DFT results

[r2SCAN] cubic LaMn7O12: mean density of states in a window of roughly ±0.4 eV centred on E_F = 0.158 states/eV per atom, spin polarization near E_F = 99.51 %, largest local magnetic moment (spin contribution) = 3.901 μ_B; vs lab value: LaMn7O12 (monoclinic quadruple perovskite I2/m, C2/m): ordered moment 3.86 μB (for Mn, 1.5 K, neutron powder diffraction)
[LDA] C4N5Se3 (P-1, no. 2), under biaxial strain of +1% in the (001) plane (remark: doubtful: the average over energy may be far from the value at the Fermi level itself, and can even change the other way): mean density of states in a window of roughly ±0.4 eV centred on E_F = 0.195 states/eV per atom
[PBEsol] Ba6Sr5CaMg4 (C2/m): mean density of states in a window of roughly ±0.4 eV centred on E_F = 1.275 states/eV per atom
[HSE06] In2Rh (Pnma, no. 62): mean density of states in a window of roughly ±0.4 eV centred on E_F = 0.300 states/eV per atom, relative energy E_rel (reference: Fm-3m structure) = -43.63 meV/atom
[PBEsol] As3B2Ga (P6_3mc, no. 186): mean density of states in a window of roughly ±0.4 eV centred on E_F = 0.109 states/eV per atom
[BEEF-vdW] CaO8Pd4 (R-3m, no. 166), under biaxial strain of -1.5% in the (0001) plane (remark: doubtful: the average over energy may be far from the value at the Fermi level itself, and can even change the other way): mean density of states in a window of roughly ±0.4 eV centred on E_F = 0.814 states/eV per atom
[optPBE-vdW] Lu6O12Ta (R-3, no. 148), under biaxial strain of -3% in the (0001) plane: mean density of states in a window of roughly ±0.4 eV centred on E_F = 0.440 states/eV per atom
[TASK] CuMgRuTa (F-43m, no. 216): mean density of states in a window of roughly ±0.4 eV centred on E_F = 0.601 states/eV per atom
[vdW-DF2] NiAg7 (Fm-3m): mean density of states in a window of roughly ±0.4 eV centred on E_F = 0.348 states/eV per atom
[LDA] Pb2Si5Sn7 (R3m, no. 160): mean density of states in a window of roughly ±0.4 eV centred on E_F = 0.176 states/eV per atom
[PBEsol] AuMn3N (P-4m2, no. 115), under biaxial strain of +1.5% in the (110) plane: mean density of states in a window of roughly ±0.4 eV centred on E_F = 0.920 states/eV per atom, largest local magnetic moment (spin contribution) = 2.990 μ_B, E_strained − E_unstrained = 3.941 meV/atom, mean in-plane stress σ_∥ (positive = tensile) = 3.788 GPa
[vdW-DF-cx] HfMo2Si2Zr (Pmn2_1, no. 31): mean density of states in a window of roughly ±0.4 eV centred on E_F = 0.471 states/eV per atom